Calculated properties

r2SCAN meta-GGA predicts that RbScO2 (P63/mmc) (-4.5% biaxial strain in the (0001) plane, other dimensions held) has a calculated E_g (direct) of 4.530 eV. GFN1-xTB (tight binding) predicts that a two-dimensional structure of PtSe2 (-1.5% biaxial strain in its plane) has a calculated E_g (direct) of 1.173 eV. DFT-LDA gives ordered Mg0.25Cd0.25Zn0.5O (Pm) (+0.8% biaxial strain in the (001) plane) a calculated E_g (direct) of 0.571 eV. r2SCANh gives Mg3CdZn4O8 (Pm) (+2% uniaxial strain along [001], other dimensions held) a calculated E_g (direct) of 2.169 eV. When MgZn2O3 (alloy, P63mc) is measured, the band gap is 3.99 eV (film, optical transmission). DFT (PBE) predicts that MgZn2O3 (P3m1) (P3m1 order with 33% unlike pairs) has a calculated E_g (direct) of 1.399 eV. DFT (PBEsol) predicts that AgCuGa2Se4 (I-4) (remark: doubtful: the gap is so narrow that the bands may be crossed or inverted) has a calculated E_g (direct) of 0.080 eV. In experiments on NaBiTi2O6 (alloy, R3c) at ambient pressure, the band gap is 3.26 eV (diffuse reflectance). DFT-LDA gives NaBiTi2O6 (P4mm) (at 2 GPa) a calculated E_g (direct) of 2.330 eV. HSEsol predicts that TaVS5 (Pmm2) has a calculated E_g (direct) of 1.288 eV. PBE+D4 gives ordered Ga0.5Al0.5P0.25As0.75 (Cm) (+2% uniaxial strain along [100]) a calculated E_g (direct) of 1.016 eV. When BP (F-43m) is measured, the smallest direct gap is 4.25 eV (film, photo- and electroreflectance). PBE+D3(BJ) predicts that BP (F-43m) (on the lattice of BAs) has a calculated E_g (direct) of 3.220 eV. PBE0@PBE predicts that HfSnSi2O8 (I-4m2) (on the lattice of HfGeSi2O8) has a calculated E_g (direct) of 5.825 eV. DFT (PBEsol) predicts that ordered Sn0.25Si0.75O2 (R3m) has a calculated E_g (direct) of 3.065 eV. HSE06@PBE predicts that SnCN2H5Cl3 (Amm2) has a calculated E_g (direct) of 2.326 eV. HSE06@PBE predicts that Sn3S4Se2 (P3m1) (+3.6% biaxial strain in the (0001) plane, other dimensions held) has a calculated E_g (direct) of 1.431 eV. r2SCAN+rVV10 gives NaPAsI (P4mm) a calculated E_g (direct) of 1.477 eV. r2SCAN meta-GGA predicts that Al6PAs3Sb2 (P3m1) (at 2 GPa) has a calculated E_g (direct) of 0.876 eV. PBE0+D3(BJ)-ATM predicts that ordered In0.375Ga0.375Al0.25N (Cm) (+3% biaxial strain in the (100) plane) has a calculated E_g (direct) of 2.466 eV. GFN1-xTB (tight binding) gives ordered Si0.25Ge0.75 (P3m1) (remark: doubtful: the gap is so narrow that the bands may be crossed or inverted) a calculated E_g (direct) of 0.198 eV. Experimentally, unstrained BaSnO3 (Pm-3m) has a smallest direct gap of 3.5 eV (single crystal, onset of direct absorption, approximate, ellipsometry). HSE06@PBE predicts that BaSnO3 (Cmmm) (on the lattice of PbSnO3) has a calculated E_g (direct) of 2.703 eV. HSEsol predicts that PbCaTi2O6 (P4/mmm) (at 1.5 GPa) has a calculated E_g (direct) of 3.419 eV. r2SCAN meta-GGA predicts that ordered In0.5Ga0.5Se0.5Te0.5 (Ima2) (+1.5% biaxial strain in the (001) plane) (remark: doubtful: the gap is so narrow that the bands may be crossed or inverted) has a calculated E_g (direct) of 0.081 eV. HSE06@PBE gives a two-dimensional structure of SnSe2 (+1.2% biaxial strain in its plane) a calculated E_g (direct) of 1.736 eV. Experimentally, unstrained WO3 (P21/c) has a smallest direct gap of 3.5 eV (direct optical gap, photoelectrochemical). DFT (PBE) predicts that WO3 (Pm-3m) (+1.5% biaxial strain in the (110) plane) has a calculated E_g (direct) of 1.591 eV. DFT-LDA gives Al3PAs2 (P3m1) (+1.5% shear strain between [11-20] and [0001]) a calculated E_g (direct) of 2.170 eV. HSE06@PBE gives Rb2PbO3 (Cmc21) (on the lattice of Cs2PbO3) a calculated E_g (direct) of 2.402 eV. PBE0 predicts that Mg4HfSiO8 (F-43m) has a calculated E_g (direct) of 6.909 eV. LAK gives ordered Sr0.5Ca0.5ZrO3 (I-42m) a calculated E_g (direct) of 4.514 eV. HSE06@PBE predicts that ordered Ge0.5Si2.5N4 (Pm) (-1% biaxial strain in the (001) plane) has a calculated E_g (direct) of 5.904 eV. Experiment gives unstrained CdF2 (Fm-3m) a smallest direct gap of 8.4 eV. PBE0@PBE predicts that fluorite CdF2 (Fm-3m) (+2% biaxial strain in the (111) plane) has a calculated E_g (direct) of 6.171 eV. HSE06@PBE gives Zr3Si3N8 (P-6) (on the lattice of Ge3Si3N8) a calculated E_g (direct) of 2.147 eV. In the lab, MgTiO3 (R-3) shows a band gap of 3.7 eV (298 K). GW (G0W0@PBEsol) gives ilmenite-type MgTiO3 a calculated E_g (direct) of 5.805 eV. Experimentally, Zr3N4 (cubic Th3P4 type, I-43d) has a band gap of 1.6 eV (direct; spectroscopy combined with theory, soft X-ray spectroscopy). rev-vdW-DF2 gives Zr3N4 (Fd-3m) a calculated E_g (direct) of 0.727 eV.